Computed values

Ti<sub>8</sub>Pt<sub>9</sub>Ge<sub>8</sub> (space group F-43m), no spin by DFT (r2SCAN) => average volume per atom 17 Å³ per atom
CaZnSn<sub>2</sub> (space group Cmcm) by DFT (r2SCAN) => average volume per atom 25 Å³ per atom
PtIrBr<sub>7</sub> (space group Pnma) by r2SCAN+rVV10 => average volume per atom 27 Å³ per atom
Y2SbO5 (space group P-1) by r2SCAN+rVV10 => average volume per atom 14 Å³ per atom
CuCo<sub>3</sub>O<sub>5</sub> (space group P3m1) by r2SCAN+U => average volume per atom 10 Å³ per atom
VWN<sub>3</sub> (space group Pca2<sub>1</sub>) by r2SCAN+rVV10 => average volume per atom 10 Å³ per atom
YZrAsS<sub>5</sub> (space group P2<sub>1</sub>) by r2SCAN+rVV10 => average volume per atom 20 Å³ per atom
Fe<sub>3</sub>Ni<sub>2</sub>Si<sub>3</sub> (space group P6<sub>3</sub>/mcm) by DFT (r2SCAN) => average volume per atom 11 Å³ per atom
CuHfF<sub>2</sub> (space group P2) by DFT (r2SCAN) => average volume per atom 13 Å³ per atom
NaC<sub>4</sub>O<sub>3</sub>N<sub>2</sub>H<sub>4</sub>Br (space group C2/c) by DFT (r2SCAN) => average volume per atom 12 Å³ per atom [experiment: volume 11.88 Å³/atom (298 K, diffraction)]
W6B (space group Fmmm) by DFT (r2SCAN) => average volume per atom 15 Å³ per atom
Ge<sub>2</sub>N (space group I-4) by DFT (r2SCAN) => average volume per atom 17 Å³ per atom
LiCr<sub>5</sub>Si<sub>8</sub>O<sub>24</sub> (space group P-1) by r2SCAN+U+rVV10 => average volume per atom 11 Å³ per atom
Gd<sub>3</sub>Y<sub>13</sub>O<sub>23</sub> (space group P1) by DFT (r2SCAN) => average volume per atom 15 Å³ per atom
Ta2VN5 (space group Cmcm) by DFT (r2SCAN) => average volume per atom 12 Å³ per atom
Ba2TiSiO6 (space group P-3m1) by DFT (r2SCAN) => average volume per atom 14 Å³ per atom